Computed values

cubic palladium in Fm-3m (nonmagnetic calculation) was studied in r²SCAN+rVV10, where its atomic volume equals 14.8 Å³/atom. Measurements on Pd (Fm-3m) find a volume of 14.71 Å³/atom (diffraction).